Simulation summary

SrLa₄Ti₄O₁₅ (space group #158) by r2SCAN → theoretical minimum direct band gap 3.43 eV [experimental value: SrLa4Ti4O15 (P-3c1): band gap 3.82 eV (powder, diffuse reflectance onset)]
SmMgCuAs₂ (space group #156) by HSE06 (remark: 4f levels left out) → theoretical minimum direct band gap 1.71 eV